Formula & Symmetry & Case & Theory & Result & observed \\
\hline
ordered MgPbP₁.₅As₀.₅ & C2 & - & DFT (LDA) & heat of formation -0.06 eV/atom & - \\
Mo₄WSc & C2/m & +1% uniaxial deformation along [001] & DFT-r2SCAN & DOS within ~0.2 eV of EF 0.649 states/eV per atom; strain-induced change in total energy 1.517 meV/atom; uniaxial stress σ (positive in tension) 3.019 GPa & - \\
Al₈Ni₂Rh₄IrAg & Imm2 & - & PET-OMat-S (machine-learned potential) & bulk modulus B0 169 GPa & - \\
LiIrNiGa & F-43m & on the lattice of MgIrNiGa & DFT-PBEsol & net magnetization 0.00 μ_B/atom & - \\
BaCa2Sn4 & Immm & - & DFT-PBEsol & heat of formation -0.65 eV/atom & - \\
MgCu2HfTe4 & I-42m & - & DFT-PBEsol & volume 29.1 A^3/atom & - \\
vacancy-ordered double perovskite Rb₂SeBr₆ & - & - & DFT-HSE06 & cell parameter a 10.74 Å; theoretical density 3.905 g/cm³; ⟨dNN⟩ 2.839 Å; smallest first-neighbour distance of rubidium 3.801 Å; distance from Rb to its farthest first-shell neighbor 3.801 Å & - \\
CuAg₂F₄ & Cmce & (001)-plane biaxial strain: +1%, cell clamped out of plane & PBEsol+U+D3(BJ) & theoretical energy band gap 0.79 eV & - \\
AgNiY & Pmma & - & DFT-PBEsol & theoretical energy band gap 0.00 eV & - \\
Cu₃AsS₄ & Amm2 & - & OFR2 & DOS within ~0.4 eV of EF 0.526 states/eV per atom & - \\
HfCo2Sn & Fm-3m & on the lattice of TiCo2Sn & DFT (LDA) & net magnetization 0.16 μ_B/atom & unstrained HfCo2Sn (Fm-3m): saturation moment per atom = 0.388 μB (at 4.2 or 5 K) \\
SnTi₂MoS₈ & P3m1 & - & DFT-HSE06 & theoretical energy band gap 0.00 eV & - \\
CdGeBr₄ & C2/m & - & rev-vdW-DF2 & cell parameter a 14.37 Å; length of lattice vector b 4.015 Å; lattice parameter c 6.969 Å; theoretical density 4.761 g/cm³; ⟨dNN⟩ 2.812 Å; angle β between the conventional lattice vectors a and c 118.9 degrees & - \\
cubic quadruple perovskite Mn₇LaO₁₂ & - & - & DFT-HSE06 & highest spin moment of any atom 3.942 μB & Mn7LaO12 (C2/m): ordered moment = 3.86 μB (for Mn, the largest, on the A-site manganese, at 1.5 K, by neutron diffraction, on a powder) \\
Pt₃Ir₃Cr₂ & Fmmm & - & optPBE-vdW & DOS within ~0.2 eV of EF 0.999 states/eV per atom; DOS spin polarization near EF 51.99 %; highest spin moment of any atom 2.272 μB & - \\
CaCd2AsSb & P3m1 & - & DFT-r2SCAN & theoretical Eg^dir 0.180 eV & - \\
Ni₆PdFe₂ & C2/m & - & DFT-r2SCAN & DOS within ~0.2 eV of EF 0.821 states/eV per atom; DOS spin polarization near EF -65.87 %; highest spin moment of any atom 3.193 μB & - \\
CrNb₆ & C2/m & ε_biax = +3% in the (010) plane & TM & DOS within ~0.2 eV of EF 1.226 states/eV per atom & - \\
Zn3SSeTe & Imm2 & - & DFT-r2SCAN & volume 23.4 A^3/atom & - \\
Sr2CuH6 & P-3m1 & - & SevenNet-0 (machine-learned potential) & heat of formation -0.35 eV/atom & - \\
LiAgF2 & Pmma & - & DFT-r2SCAN & heat of formation -1.96 eV/atom & - \\
CdSrK₂Sb₂ & P-4m2 & using the Rb₂SrCdSb₂ cell parameters & LDA (VWN) & theoretical Eg^dir 0.360 eV & - \\
ordered Mg₀.₆Hg₀.₄Se & I-4m2 & - & DFT-HSE06 & effective mass of electrons 0.15 m₀ & - \\
perovskite ZnKF₃ & - & (110)-plane biaxial strain: +2.4%, cell clamped out of plane & HSE06@PBE & theoretical energy band gap 6.10 eV & - \\